NbMoRhCo (Pmmm), at 7.5 GPa
functional: PBE
average volume per atom: 14.0 A^3/atom

alpha-quartz GeO$_{2}$
functional: PET-OMat-S (machine-learned potential)
single-crystal elastic constant C44: 34.72 GPa
lab value: C44 38.6 GPa (single crystal, Brillouin scattering)

Co6Pd (P-3m1), -1.5% biaxial strain in the (0001) plane
functional: PBEsol
remark: doubtful
DOS near E$_{F}$ (about ±0.4 eV): 0.950 states/eV per atom
spin polarization near E$_{F}$: -49.83 %

Ru3Al (Fm-3m)
functional: PBE+SOC
DOS near E$_{F}$ (about ±0.2 eV): 1.230 states/eV per atom
mean carrier speed at the Fermi energy: 1.740 10⁵ m/s

tetragonal TiHfSr$_{2}$O$_{6}$ (P4/mmm), +3% biaxial strain in the (110) plane
functional: PBEsol
lattice parameter a: 5.688 Å
lattice constant c: 4.139 Å
density: 6.177 g/cc
mean NN distance: 2.159 Å
minimum first-shell coordination distance d$_{min}$ of Sr: 2.844 Å
maximum distance from Sr to its first-shell neighbors: 2.916 Å

orthorhombic Al$_{7}$Co$_{4}$Ir (Pmmm)
functional: r2SCAN
DOS near E$_{F}$ (about ±0.4 eV): 0.567 states/eV per atom

CsCl-type MoTa
functional: PBE
remark: without LO-TO splitting
top zone-centre optical mode: 219 cm^-1

CdIn2HfO6 (P-6m2)
functional: SevenNet-l3i5 (machine-learned potential)
lowest zone-center optical phonon frequency (negative if imaginary): -150.4 cm^-1

rhombohedral MoZrN$_{2}$ (R$\bar{3}$m), -1.5% biaxial strain in the (10-10) plane
functional: PET-OMat-S (machine-learned potential)
average volume per atom: 10.9 A^3/atom

fct PtFe
functional: LDA (VWN)
magnetization M: 1.57 μ_B/atom
lab value: net moment 1.7 μB/atom

orthorhombic Al$_{3}$GaAs$_{4}$ (Amm2)
functional: PBEsol
average volume per atom: 22.8 A^3/atom

tetragonal Zr$_{2}$SrBaO$_{6}$ (P4/mmm)
functional: PBE
effective mass of electrons: 0.51 m_e

trigonal TiS$_{2}$ (P$\bar{3}$m1), -1.5% biaxial strain in the (0001) plane
functional: PBE+D3(BJ)
average volume per atom: 17.5 A^3/atom
lab value: unstrained TiS2 (P-3m1): volume 19.14 Å³/atom (diffraction)

rhombohedral ScInAsCl (R3m), at 8 GPa
functional: GW (G₀W₀@PBE)
calculated smallest valence-to-conduction band gap at the same k-point: 1.617 eV

Ga7P4As3 (R3), +1% biaxial strain in the (0001) plane
functional: PBEsol
lattice parameter a: 10.45 Å
lattice constant c: 9.535 Å
density: 4.622 g/cc
mean NN distance: 2.383 Å
minimum first-shell coordination distance d$_{min}$ of P: 2.363 Å
maximum distance from P to its first-shell neighbors: 2.392 Å

tetragonal FeZr$_{2}$B$_{2}$ (P4/mbm), +2.4% shear strain between [001] and [100]
functional: WC
magnetization M: 0.05 μ_B/atom